Computed values

[rev-vdW-DF2] ordered PdTe₀.₅Se₁.₅ in Pc, -0.75% biaxial strain in the (010) plane: computed band-gap energy = 0.0 eV
[vdW-DF3-opt1] Cs2AgAuTe2 in P-6m2 (remark: without LO-TO splitting): highest phonon wavenumber at q = 0 (without LO–TO splitting) = 144 cm⁻¹
[HSE06] NaCaLaBr₆ in P3, on the lattice of NaSrLaBr6: mean nearest-neighbour distance = 3.107 Å, ⟨d⟩ from the Ca site to its 9 NNs = 3.192 Å
[rev-vdW-DF2] TiSn₂S₄Se₂ in P3̄m1: formation energy per atom = -0.7 eV/atom
[MACE-MPA-0 (machine-learned potential)] LaZnSi in P6̄m2: second-order elastic constant C44 = 46.08 GPa, VRH Poisson's ratio = 0.202, polycrystalline P-wave velocity = 4.784 km/s, transverse sound velocity vt of the polycrystalline aggregate = 2.925 km/s, Debye characteristic temperature from elastic data = 340.3 K
[LDA] N in Immm, at 1.5 GPa (remark: doubtful: it relaxed to a cell whose proportions differ from the given one's by over 8%): computed smallest direct gap = 6.842 eV; vs measured: N2 (Pa-3): optical gap 8.5 eV (film, 6 K, VUV absorption)
[HSE06] Co₅B₂ in C2/c: computed band-gap energy = 0.0 eV
[TASK] CsHgScCl₆ in P312: computed smallest direct gap = 3.626 eV
[r²SCAN] AuCo₅Sn₆ in P3̄m1: DOS within ~0.4 eV of EF = 0.550 states/eV per atom, near-EF spin polarization = -23.64 %, maximum site-projected spin moment = 1.249 μB
[GGA-PBEsol] BaRu₂Ge₂ in Fddd, at 4.5 GPa: DOS within ~0.2 eV of EF = 0.270 states/eV per atom
[N12] KUF₆ in R3̄: B0 = 10 GPa
[rSCAN] Ca₂Al₂S₅ in P3̄m1: harmonic mean of the directional hole effective masses = 0.773 m₀
[non-SCC DFTB+LJ (tight binding)] n-decane (C₁₀H₂₂), at 1 GPa: computed band-gap energy = 15.0 eV
[r²SCAN] IrCo8 in I4/mmm, at 16 GPa: net magnetization = 1.7 Bohr magnetons per atom
[GGA-PBEsol] Cs₂PtC₆N₆ in P3̄1m: Voigt–Reuss–Hill shear modulus = 3.76 GPa, polycrystalline Young's modulus (Hill) = 10.30 GPa, second-order elastic constant C11 = 18.45 GPa, second-order elastic constant C12 = 11.96 GPa, second-order elastic constant C13 = 11.78 GPa
[r²SCAN] V3In in P63/mmc (remark: doubtful: the average over energy may be far from the value at the Fermi level itself, and can even change the other way): DOS within ~0.2 eV of EF = 1.271 states/eV per atom